Calculated properties

Within r²SCAN, Lu5S2 (C2/c) is found to have a volume per atom of 23.4 A^3/atom. Within r²SCAN+rVV10, Bi4ZnLa2 (P-4m2, no. 115) is found to have a volume per atom of 30.4 A^3/atom. Within r²SCAN+U, CrBiCaO5 (Pbca, no. 61) is found to have a G-modulus of 37 GPa and a modulus of elasticity of 95 GPa. A dilute B solute in Hf5Al2C3 (R-3m) was studied in r²SCAN, where its E_sol(B_C) equals -0.64 eV, its solution energy of B on the C site at saturation equals 0.79 eV and its volume change per B atom substituting for C equals 4.0 Å^3. La6TaO12 (P-1) was studied in PBE0, where its volume per atom equals 16.0 A^3/atom. Within r²SCAN, B2 AlOs is found to have a formation energy from the elements of -0.45 eV per atom. In the lab, it shows a formation enthalpy of -0.399 eV/atom (powder, direct synthesis calorimetry). BaSrPb2O6 (Pmc21) was studied in r²SCAN+rVV10, where its calculated density equals 8.07 g/cm^3, its energy relative to competing phases equals 9 meV atom⁻¹ and its cohesive energy of the solid equals 4.73 eV per atom. The (100) face of Al8Fe4Gd (I4/mmm, no. 139) was studied in r²SCAN, where its surface energy equals 1.63 J/m2. Ag2ZnSiTe4 (I-4) was studied in G0W0@r²SCAN, where its calculated smallest vertical QP gap minus fundamental QP gap (G₀W₀ without e–h interaction) equals 0.00 eV. Within r²SCAN, a neutral missing Pt atom (v_Pt) in InPtLi (P-6m2, no. 187) (Pt-rich growth conditions) is found to have a formation energy of 1.57 eV. Ir3FeEr2 (P6_3/mmc, no. 194) was studied in r²SCAN, where its formation energy from the elements equals -0.82 eV per atom. Within r²SCAN, CrW8 (R-3, no. 148) is found to have a calculated density of 18.16 g/cm^3, an energy relative to competing phases of 67 meV atom⁻¹, a cohesive energy of the solid of 7.40 eV per atom and a DOS at EF of 0.42 per eV per atom. Within r²SCAN+rVV10, the (112) face of La5Ge3N (I4/mcm, no. 140) is found to have a workfunction of 2.19 eV. Interstitial Co (Co_i) in ordered InAs0.75P0.25 (P-43m, no. 215) was studied in the study of a defect (r²SCAN+rVV10, against HSE06's band edges), where its defect formation energy at mid-gap under the most favorable growth conditions equals 1.89 eV and its formation energy of the interstitial with the Fermi level at midgap, referenced to the pure element equals 1.54 eV. Within r²SCAN, Al2Cr3B2 (Cmmm, no. 65) is found to have a total magnetic moment per atom of 0.00 μB/atom. Within BEEF-vdW, BaGdO2 (R-3m) (remark: the magnetic order is undecided) is found to have a total magnetic moment per atom of 0.00 μB/atom. Within RPBE, the (100) face of B20 AlPt (P2_13, no. 198) is found to have a DFT-RPBE adsorption energy E_ads of H of -0.09 eV, a DFT-RPBE adsorption energy E_ads of S of -0.792 eV and a RPBE adsorption energy difference E_ads(H) − E_ads(S) of 0.70 eV. Al4Fe3 (I4/mmm, no. 139) was studied in r²SCAN, where its formation energy from the elements equals -0.20 eV per atom. Within HSE06, Zr4Bi2O11 (C2/c, no. 15) is found to have a calculated smallest valence-to-conduction band separation at the same k-point of 4.57 eV. Bi2O6S (C2/c, no. 15) was studied in r²SCAN+rVV10, where its calculated density equals 7.80 g/cm^3, its energy relative to competing phases equals -61 meV atom⁻¹ and its cohesive energy of the solid equals 4.32 eV per atom. The (001) surface of HfZr2O (C2/c) (slab: large) was studied in r²SCAN, where its meta-GGA (r2SCAN) adsorption energy for *F equals -2.90 eV. The (111) face of Zn2Ca2P3 (C2/m, no. 12) was studied in r²SCAN, where its surface energy equals 0.69 J/m2. Within r²SCAN+rVV10, Ba3Na4As4 (Immm, no. 71) is found to have a formation energy from the elements of -0.98 eV per atom. Within r²SCAN, BiAuO2 (R-3m) is found to have a calculated density of 9.87 g/cm^3, an energy relative to competing phases of 140 meV atom⁻¹ and a cohesive energy of the solid of 3.57 eV per atom. Ba2MgO3 (Immm) was studied in HSE06, where its calculated E_gap equals 2.81 eV. Within r²SCAN+rVV10, RuSrB (P4/nmm, no. 129) is found to have a bulk modulus B of 44 GPa. Within HSEsol, Ba15AgSn8Te24 (P1) is found to have a calculated density of 5.41 g/cm^3 and an energy relative to competing phases of 82 meV atom⁻¹. Within G0W0@r²SCAN (with r²SCAN's spin-orbit coupling added), Cs3P2I9 (P-3m1, no. 164) is found to have a smallest direct bandgap in single-shot GW (G₀W₀) with spin–orbit effects of 1.83 eV and a smallest vertical gap minus band gap by single-shot GW including spin-orbit effects of 0.08 eV. Within BEEF-vdW, on RPBE's structures, the (101) face of InSc (P4/mmm, no. 123) is found to have a BEEF-vdW adsorption energy of COOH of -1.85 eV, a BEEF-vdW adsorption energy difference (COOH minus HCOO) of 1.38 eV and a BEEF-vdW adsorption energy of HCOO of -3.24 eV. Within r²SCAN, the (001) surface of Zn3Ga2Se6 (C2) is found to have a surface energy of 0.49 J/m2. Within r²SCAN, FeCoSi (P-3m1) is found to have a total magnetic moment per atom of 1.00 μB/atom. InSiSe3 (R-3) was studied in HSE06, where its calculated E_gap equals 1.55 eV.